Q: What does HSE06 give for LaY3Ag2 [P4/mmm]?
A: The calculated E<sub>gap</sub> is 0.00 eV.

Task: estimate the WC result for Bi<sub>2</sub>LaIn<sub>2</sub>Ag [P-3m1] (on the lattice of AgLi2LaBi2).
Answer: calculated E<sub>gap</sub> 0.00 eV

Q: What does HSE06 give for Ni<sub>6</sub>CoFe [Cmcm] (+0.5% biaxial strain in the (010) plane)?
A: The calculated E<sub>gap</sub> is 0.00 eV.

Task: estimate the r²SCAN+rVV10 result for W<sub>5</sub>VTa<sub>4</sub> [P4/mmm].
Answer: calculated E<sub>gap</sub> 0.00 eV

Q: What does WC give for In<sub>3</sub>NAs<sub>2</sub> [Imm2]?
A: The calculated E<sub>gap</sub> is 0.00 eV.

Task: estimate the r²SCAN+D3(BJ) result for Mo<sub>2</sub>WTaS<sub>8</sub> [Cm].
Answer: calculated E<sub>gap</sub> 0.00 eV

Q: What does PBEsol+DMFT give for CoLa<sub>2</sub>MgC [P4/mmm] (at 8 GPa)?
A: The calculated E<sub>gap</sub> is 0.00 eV.

Q: What does HSE06 give for PdS<sub>2</sub>O<sub>5</sub> [C2/c] (-1.2% biaxial strain in the (010) plane)?
A: The calculated E<sub>gap</sub> is 2.30 eV.

When MnTe (P63/mmc) is measured, the band gap is 1.3 eV (roughly, an indirect gap, at liquid-helium temperature, on a bulk sample).
Q: What does revTPSS give for MnTe [P6<sub>3</sub>/mmc]?
A: The calculated E<sub>gap</sub> is 0.00 eV.

Q: What does HSE06 give for Sc6AlSn [P4/mmm]?
A: The calculated E<sub>gap</sub> is 0.00 eV.

Q: What does HSE06 give for La2Pd4P3 [I-4m2]?
A: The calculated E<sub>gap</sub> is 0.00 eV.

Q: What does HSE06 give for Ni<sub>3</sub>Ca<sub>2</sub> [P-3m1]?
A: The calculated E<sub>gap</sub> is 0.00 eV.

Task: estimate the r2SCAN result for Ga<sub>2</sub>Ca<sub>3</sub>O<sub>6</sub> [I4/mmm] (-1% uniaxial strain along [100]).
Answer: calculated E<sub>gap</sub> 2.18 eV

Q: What does HSE06 give for Ge<sub>3</sub>SeTe<sub>2</sub> [P-3m1]?
A: The calculated E<sub>gap</sub> is 0.53 eV.

Task: estimate the HSE06+D3(BJ) result for ZrTeS<sub>4</sub> [P2/m].
Answer: calculated E<sub>gap</sub> 1.49 eV

Task: estimate the HSE06 result for PbIn<sub>2</sub>HgI<sub>3</sub>Cl [P1] (P1 order with 40% unlike pairs).
Answer: calculated E<sub>gap</sub> 1.63 eV